Simulation summary

Compound  Symmetry  measured  Theory  Average volume per atom [Å^3/atom]
AlTi₂O₅  Cmcm  -  HSE06  10.9
Pb₃SnTe₄  Pm3̄m  -  r2SCAN+rVV10  33.6
Ca₃Ir₄Si₄  I4̄3m  volume 18.55 Å³/atom (diffraction)  r2SCAN  18.6
BeAl2SiN4  I-42m  -  r2SCAN+rVV10  9.4
IrGeAs  Pmn21  -  r2SCAN+rVV10  16.9
CaAgGa  Pnma  -  r2SCAN  21.9
ordered Ba₁.₅Ca₀.₅Si  Ibam  -  optB86b-vdW  35.5
Ba3Sn5  Cmcm  volume 34.51 Å³/atom (diffraction)  r2SCAN  35.6
In4Se3  Pnnm  -  r2SCAN+rVV10  27.8
Y₂Zr₂N₃  R3̄m  -  PBEsol  15.0
Ca₂InPN₄  Pmn2₁  -  r2SCAN  14.3
TbSF  P4/nmm  volume 16.55 Å³/atom (diffraction)  r2SCAN  16.3
B2 MgAg  -  volume 18.00 Å³/atom (diffraction)  r2SCAN  18.0
marcasite-type NiSb₂  -  volume 20.95 Å³/atom (diffraction)  r2SCAN  21.1
V₃Au₂  I4/mmm  -  r2SCAN  15.2
ordered In₀.₅Al₀.₅N  P3m1  -  r2SCAN  12.9